| formula | space group | case | functional | remark | result | experiment |
|---|---|---|---|---|---|---|
| TaNbFe4 | P-3m1 | - | r²SCAN | - | volume 13.6 Å³ per atom | - |
| Sc2Si3 (scandium silicide) | Immm | in the unit cell of Sc2Ge3 | optPBE-vdW | - | density of states within about 0.2 eV of the Fermi level 0.444 states/eV per atom | - |
| Co-Ni-Pt-Cu compound Co4NiPt4Cu | Cm | 6 GPa | MVS | - | density of states within about 0.2 eV of the Fermi level 0.823 states/eV per atom; spin polarisation near the Fermi level -66.83 %; largest spin moment on one atom 2.086 μB | - |
| TiTaIrNi5 | Pmm2 | -0.5% biaxial strain in the (010) plane | HSE06 | - | volume 12.1 Å³ per atom | - |
| Cd4HgS4Te | Cm | - | SevenNet-0+D3(BJ) (machine-learned potential) | - | bulk modulus 54 GPa | - |
| Sc2SeTe2 | Immm | - | MACE-MPA-0 (machine-learned potential) | - | volume 28.3 Å³ per atom | - |
| LiTaO3 | Cmcm | - | GW (G0W0 from PBE) | - | calculated smallest direct gap 5.742 eV | LiTaO3 (R3c): smallest direct gap 4.9 eV (298 K) |
| MgNb2Pt4Zn | R-3m | - | PBEsol+DMFT | - | largest lasting moment of a d shell in the paramagnet 0.148 μB; largest instantaneous moment of a d shell 1.730 μB; mass enhancement of the quasiparticles 1.087 | - |
| Fe-Pd compound FePd | Pmma | - | WC | - | net moment 1.63 μB per atom | Fe0.5Pd0.5 (alloy, Fm-3m): saturation moment per atom 1.586 μB |
| CdClI | P21/m | [001] axis strained uniaxially by +2.4% | HSE06+D3 | - | longest distance from Cd to its first shell of neighbours 2.979 Å; mean transverse strain -0.796 % | - |
| O12Pd2SeSr2Te | C2 | - | r²SCAN | - | calculated smallest direct gap 2.063 eV | - |
| CrO3Si | Pmma | 120° spiral spin structure | vdW-DF2 | - | net moment 0.00 μB per atom | - |
| Be2Ge2P3Sb | C2 | - | TASK | - | mean electron mass 0.39 electron masses | - |
| C10H4Cl5NO2S | P-1 | [001] axis strained uniaxially by -1% | rVV10 | - | energy relative to the unstrained cell 0.044 meV/atom; uniaxial stress, positive in tension -0.125 GPa | - |
| Hf-Rh-Hg compound Hf2RhHg3 | P4mm | - | PET-MAD-S 1.6 (machine-learned potential) | - | shear modulus (Hill average) 28.67 GPa; Young's modulus (Hill average) 78.73 GPa; elastic constant C11 139.6 GPa; elastic constant C12 81.21 GPa; elastic constant C13 96.20 GPa; elastic constant C33 109.5 GPa | - |
| NiLu2S4 (nickel lutetium sulfide) | Fd-3m | - | r²SCAN | not the ground state | density of states within about 0.4 eV of the Fermi level 0.474 states/eV per atom; spin polarisation near the Fermi level -96.65 %; largest spin moment on one atom 1.411 μB | - |
| Cu2GaAlSe4 | Aem2 | - | r²SCAN | - | volume 21.8 Å³ per atom | - |
| Fe2AlB2 (iron aluminum boride) | Cmmm | [100] axis strained uniaxially by +2.4% | CHGNet 0.3.0 (machine-learned potential) | - | volume 9.2 Å³ per atom | unstrained Fe2AlB2 (Cmmm): volume 9.28 Å³/atom (diffraction) |
| Ca2Cd3LaPdPt2 | Amm2 | - | r²SCAN | - | lowest optical phonon at the zone centre (negative if imaginary) 57.13 cm⁻¹ | - |
| Nb3VSe8 (niobium vanadium selenide) | P-6m2 | - | r²SCAN+rVV10 | - | volume 21.9 Å³ per atom | - |
| B5C2Co4Nb3 | Cmcm | - | PBE | - | energy of formation -0.32 eV per atom | - |
| Mo-Sn compound MoSn2 | Fddd | - | PBEsol | - | energy of formation -0.06 eV per atom | - |
| Bi8Te3 (bismuth telluride) | R-3m | 8 GPa | PET-OMAD-S (machine-learned potential) | - | volume 29.4 Å³ per atom | - |
| Mg-Rh-In compound Mg2RhIn | Cmcm | - | PBEsol | - | density of states within about 0.2 eV of the Fermi level 0.432 states/eV per atom | - |